At the GGA-PBE level, LaY₂GaO₆ in P3m1 shows a volume of 13.6 A^3/atom.

At the GGA-PBE level, ordered Ba₀.₅Ca₀.₅NbO₃ in P4/mmm shows an enthalpy of formation of -2.78 eV per atom.

According to GGA-PBEsol, Be₃MgS₂Se₂ in R3m has an enthalpy of formation of -0.93 eV per atom.

According to GGA-PBEsol, Sn₄ZnSe₅ in I4/mmm has a volume of 25.2 A^3/atom.

According to WC, TiNb2N3 in I4/mmm (remark: doubtful: it includes the strain energy of another functional's geometry) has an enthalpy of formation of -1.42 eV per atom.

Measurements on unstrained NbC (Fm-3m) find a zone-centre TO phonon of 17 THz (zone-centre optical mode, TO and LO not distinguished). According to LAK, NbC in Fm3̄m (on the lattice of HfC) (remark: without LO-TO splitting) has a highest Γ-point phonon frequency of 388 1/cm.

At the GGA-PBEsol level, ordered Ga₀.₅Al₀.₅As₀.₅Sb₀.₅ in P3m1 shows an enthalpy of formation of -0.22 eV per atom.

Measurements on Pd (Fm-3m) find a volume of 14.71 Å³/atom (diffraction). At the GGA-PBE level, hcp Pd in P6₃/mmc shows a volume of 15.4 A^3/atom.

Experimentally, Cr3Se4 (monoclinic, NiAs-related, C2/m) has a density of 5.818 g/cm³ (X-ray density, X-ray diffraction). According to GGA-PBEsol, Cr3Se4 in C2/m (spins alternating (010) planes) has a ρ_calc of 6.376 g/cm^3 and a mean nearest-neighbour (NN) spacing of 2.467 Å.

According to GGA-PBE, Sb₄Bi₃I₃ in C2/m has a theoretical VBM–CBM gap of 0.00 eV.

At the revPBE level, ordered InP₀.₅As₀.₅ in P4̄m2 (+3% biaxial strain in the (001) plane) (remark: without LO-TO splitting) shows a highest Γ-point phonon frequency of 266 1/cm.

At the PBE+U level, GeVFeO4 in P212121 shows a magnetic moment per atom of 0.00 μB/atom.